Computed values

## indium antimonide (InSb) in Cmcm, shear strain of +3% between the [010] and [100] directions
DFT (r2SCAN) results
avg. NN distance r<sub>NN</sub>: 2.966 Å
d<sub>min</sub>(Sb–first shell): 2.856 Å
longest Sb–X distance (X = first-shell neighbor): 4.066 Å

## HfTi<sub>2</sub>VO<sub>8</sub> in C222, ε<sub>biax</sub> = +1.6% in the (100) plane
SCAN results
maximum local spin moment: 0.946 μB

## MgCd4Zn3S8 in P3m1, +1.6% uniaxial strain along [0001]
GAM results
hole eff. mass (directional harmonic avg.): 0.617 m_e

## Ca<sub>3</sub>MgO<sub>12</sub> in C2
r²SCAN0 results
computed E<sub>g</sub>: 6.0 eV

## manganese aluminum (MnAl) in P4/mmm, parallel spin alignment
PBEsol+SOC results
density of electronic states g(E) within roughly 0.4 eV on either side of the Fermi level: 0.594 states/eV per atom
maximum local spin moment: 2.269 μB
highest atom-resolved orbital moment m<sub>L</sub> in absolute value: 0.029 μB
experimental value: MnAl (τ, P4/mmm): ordered moment 1.94 μB (for Mn)

## BeSiAs2 in Amm2
MS1 results
cell volume per atom: 19 A^3/atom

## CsNaBi<sub>2</sub>Ti<sub>4</sub>O<sub>12</sub> in Amm2, ε<sub>biax</sub> = -1% in the (001) plane
DFT (r2SCAN) results
remark: doubtful
hole eff. mass (directional harmonic avg.): 1.485 m_e

## europium diselenide (EuSe<sub>2</sub>) in I4/mmm
DFT (r2SCAN) results
spin polarization around the Fermi energy: 88.62 %
maximum local spin moment: 6.277 μB
ΔE relative to P4/nmm: 10.13 meV atom⁻¹

## YCuO<sub>3</sub> in Pbcm
TASK results
computed lowest direct bandgap: 1.521 eV

## iron (Fe) in Fm-3m, shear strain of +3.6% between the [001] and [110] directions
rVV10 results
net magnetic moment μ: 0.9 μB per atom
experimental value: unstrained Fe (bcc, Im-3m): saturation moment per atom 2.2 μB

## PuIn<sub>3</sub> in P4/mmm, (001) biaxial strain, ε<sub>∥</sub> = +2.4%, ε<sub>⊥</sub> = 0
hybrid DFT (HSE06) results
remark: not the ground state
computed E<sub>g</sub>: 0.0 eV

## ZrPtSe<sub>2</sub>Te<sub>2</sub> in P-3m1
optB88-vdW results
remark: doubtful: it includes the strain energy of another functional's geometry
formation energy: -0.8 eV per atom

## LaSb<sub>2</sub>O<sub>4</sub>Cl in P4/mmm
SevenNet-l3i5 (machine-learned potential) results
wavenumber of the lowest-lying optical phonon at the Brillouin zone centre (negative if imaginary): 21.79 1/cm

## CaIn<sub>2</sub>CdCl<sub>6</sub> in R3
hybrid DFT (HSE06) results
formation energy: -1.5 eV per atom

## Hf<sub>2</sub>SnS<sub>4</sub>Se<sub>2</sub> in P3m1, ε<sub>biax</sub> = -0.75% in the (0001) plane
rev-vdW-DF2 results
median optical excitation energy: 3.934 eV
strain energy: 1.365 meV atom⁻¹
mean in-plane normal stress in the tension-positive convention: -1.171 GPa

## GaAl<sub>3</sub>N<sub>3</sub>As in P3m1
PET-MAD-S 1.6 (machine-learned potential) results
cell volume per atom: 13 A^3/atom

## In<sub>2</sub>SeS in Cm
rev-vdW-DF2 results
cell volume per atom: 25 A^3/atom

## YGaI<sub>2</sub>Cl<sub>2</sub> in P-1
r²SCAN+rVV10 results
longest Ga–X distance (X = first-shell neighbor): 3.272 Å

## Mg<sub>3</sub>Zn<sub>3</sub>Se<sub>4</sub>Te<sub>2</sub> in P3m1
DFT (PBEsol) results
hole eff. mass (directional harmonic avg.): 0.417 m_e
polycrystalline shear modulus in the Voigt-Reuss-Hill approximation: 17.68 GPa
VRH-averaged elastic modulus E: 47.44 GPa
elastic constant C<sub>11</sub>: 79.01 GPa
elastic constant C<sub>12</sub>: 36.32 GPa

## HfSnPt<sub>2</sub>Te<sub>8</sub> in C2/m
r²SCAN+rVV10 results
density of electronic states g(E) within roughly 0.4 eV on either side of the Fermi level: 0.300 states/eV per atom

## TaCoNiPt in F-43m
hybrid DFT (HSE06) results
cell volume per atom: 13 A^3/atom

## ReTa3S8 in P-6m2, biaxially strained by +4.5% in the (0001) plane
r²SCAN+D3(BJ) results
strain component in the direction normal to (0001): -0.976 %

## FeRh2Al in P4/mmm
SCAN+rVV10 results
density of electronic states g(E) within roughly 0.2 eV on either side of the Fermi level: 0.437 states/eV per atom
⟨v<sub>F</sub>⟩: 3.786 10⁵ m/s
spin polarization around the Fermi energy: -60.63 %
maximum local spin moment: 3.380 μB

## Ni<sub>3</sub>Cd in I4/mmm
DFT (r2SCAN) results
net magnetic moment μ: 0.4 μB per atom